C5H4ClN2O2Rh (P21/c): theory against experiment

### Volume
| source | value | notes |
|---|---|---|
| r²SCAN+rVV10 | 12.71 Å³/atom | calculated |
| measured | 13.30 Å³/atom | 180 K, diffraction |